Simulation summary

* Mg3Co2Ru in P-3m1: PBEsol magnetic moment 0.0 Bohr magnetons per atom
* W₇Si₃ (tungsten silicide) in #166: r²SCAN E_f 0.2 eV per atom
* SmAgUO₅ (samarium silver uranium oxide) in #12: r²SCAN cell volume per atom 14 Å3/atom
* C₂₈H₂O₁₀N₂₈S₄ in #2, gap: HSE06, wavelength: 589, thickness: 500: r2SCAN with independent particles and HSE06's gap, at long wavelengths index of refraction n(λ → ∞) at the independent-particle level 1.90, independent-particle birefringence Δn in the long-wavelength limit 0.734
* potassium monoferrite in #58: r2SCAN+U maximum local moment m_max 3.71 μB, saturation magnetisation μ_0M_s 0.00 T, energy of the lowest non-ferromagnetic order relative to the ferromagnetic state -308.5 meV per magnetic atom; vs observed: KFeO2 (Pbca): ordered moment 3.91 μB (for Fe, neutron powder diffraction)
* PmScSiO5 in Pbca: r²SCAN crystal density 5.03 g/cm^3, formation energy ΔEcp relative to the most competing phases 23 meV atom⁻¹
* Al₄BC in #156: r²SCAN E_f 0.1 eV per atom
* PbHgO₃ (lead mercury oxide) in #148, start: HSE06: G0W0@HSE06 with spin-orbit coupling classification margin from one-shot GW 0.18 eV, E_inv (G0W0, negative for inverted bands) 0.18 eV, persistent inversion energy in the single-shot GW approximation 0.18 eV
* NaTcO(AsO₄) in #33, (210) facet: r²SCAN surface formation energy 0.7 J/m²
* Fe-Ga compound Fe₃Ga₂ in #166: r²SCAN E_f -0.1 eV per atom
* Cu2TcO3 in P63/mcm: r2SCAN+U calculated smallest direct band-gap energy Eg,dir 0.98 eV
* NiZrF₇ (nickel zirconium fluoride) in #14: r2SCAN+U+rVV10 (remark: the magnetic order is undecided) magnetic moment 0.1 Bohr magnetons per atom
* Zr₃SiO₈ in #121: r²SCAN K0 228 GPa
* Ag₂OF in #10: PET-MAD, harmonic, on a structure that the potential relaxed and DFT didn't lowest zone-center optical phonon frequency (MLIP, imaginary shown as negative) -40 cm⁻¹, highest Γ-point phonon frequency without LO-TO splitting (machine-learning potential) 509 cm⁻¹, phonon ω_min over cell-doubling q (ML potential, < 0 if imaginary) -48 cm⁻¹, MLIP minimum phonon frequency ω_min (negative if imaginary, otherwise 0) -48 cm⁻¹, phonon ω_max (MLIP) 534 cm⁻¹
* lithium borocarbide in #194: r²SCAN Debye average elastic wave velocity (vm) 7.89 km s⁻¹, maximum sound velocity over all directions 17.58 km s⁻¹, lowest elastic wave velocity along any direction 5.11 km s⁻¹, polycrystalline specific acoustic impedance ρv_L 27.4 MRayl, Cahill minimum thermal conductivity κ_min at 300 K 1.89 W/m·K
* Ge₂IrO₆ in #136: r²SCAN K0 263 GPa
* VPo₂ in #12: r2SCAN+rVV10 magnetic moment 0.0 Bohr magnetons per atom
* IrAsS₃ in #4: r2SCAN+rVV10 magnetic moment 0.0 Bohr magnetons per atom
* ordered Zr₀.₅Ti₂.₅Sb in #115: PBEsol cell volume per atom 18 Å3/atom
* Ti3MoMn6Al2 in P3m1, (10-13) surface: r²SCAN surface formation energy 2.2 J/m²
* Mn₄Fe₃Se₈ (manganese iron selenide) in #164, (01-11) facet: r²SCAN surface formation energy 0.5 J/m²
* BeGaSiP3 in P1: r2SCAN+rVV10 crystal density 3.12 g/cm^3, formation energy ΔEcp relative to the most competing phases 10 meV atom⁻¹, cohesive energy 4.19 eV per atom
* FeScGeSe₅ in #2: r2SCAN+rVV10 cell volume per atom 26 Å3/atom
* La₃TiO₆ (lanthanum titanium oxide) in #36: r2SCAN+U (remark: the magnetic order is undecided) maximum local moment m_max 0.62 μB, saturation magnetisation μ_0M_s 0.07 T, energy of the lowest non-ferromagnetic order relative to the ferromagnetic state 0.0 meV per magnetic atom
* Ba₂SrFeN₃ (barium strontium iron nitride) in #2: r²SCAN crystal density 5.08 g/cm^3, formation energy ΔEcp relative to the most competing phases 12 meV atom⁻¹, cohesive energy 4.31 eV per atom
* Fe₂GeO₅ in #2: HSE06 magnetic moment 0.0 Bohr magnetons per atom
* strontium diiodide in #164: diffusion Monte Carlo on cohesion (with LDA's fixed nodes) DMC cohesive energy 3.46 eV per atom; vs observed: SrI2 (Pbca): cohesive energy 234.3 kcal/mol (298 K)
* zirconium(IV) fluoride in #63: HSE06 calculated electronic band gap 7.2 eV
* Y₂In₃N₅ (yttrium indium nitride) in #160: r²SCAN maximum local moment m_max 0.45 μB, saturation magnetisation μ_0M_s 0.00 T, magnitude of the spin polarization at the Fermi level 0.00 %, energy of the lowest non-ferromagnetic order relative to the ferromagnetic state -107 meV per magnetic atom
* SrTa₂H₆ (strontium tantalum hydride) in #9: r²SCAN magnetic moment 0.0 Bohr magnetons per atom
* germanium(II) telluride in #63: r2SCAN+rVV10 magnetic moment 0.0 Bohr magnetons per atom
* InPaO₄ (indium protactinium oxide) in #18: DD-r2SCANH with spin-orbit coupling calculated electronic band gap 5.2 eV